## c-BP
DFT-PBEsol results
ΔHf: -0.4 eV/atom
measured: formation enthalpy = -115 kJ/mol (give or take 0.024, from β-rhombohedral boron and white phosphorus, at 298 K, by fluorine combustion calorimetry)

## Ag₃Al₂Ni₃ (Pmm2, no. 25)
DFT (LDA) results
remark: doubtful: it includes the strain energy of another functional's geometry
ΔHf: -0.1 eV/atom

## GeNb₂S (Imm2, no. 44)
DFT-PBE results
remark: doubtful: it includes the strain energy of another functional's geometry
ΔHf: -0.6 eV/atom

## cotunnite-type BaBr₂
DFT-r2SCAN results
ΔHf: -2.7 eV/atom
measured: formation enthalpy = -757.2 kJ/mol (quoted from a thermochemical compilation)